| crystal | space group | method | remark | result | observed |
|---|---|---|---|---|---|
| AlSiCN | P3m1, no. 156 | HSE06 | - | calculated Eg (direct) 3.49 eV | - |
| Tm3TiBi5 | P63/mcm | r²SCAN+rVV10 | 4f levels left out | calculated band gap 0.0 eV | - |
| VTl3O4 | I-43m, no. 217 | r²SCAN+rVV10 | - | formation energy -1.6 eV atom⁻¹ | - |
| Lu2CaS4 | Pnma, no. 62 | r2SCAN | - | cell volume per atom 23 Å3/atom | volume = 22.62 Å³/atom (diffraction) |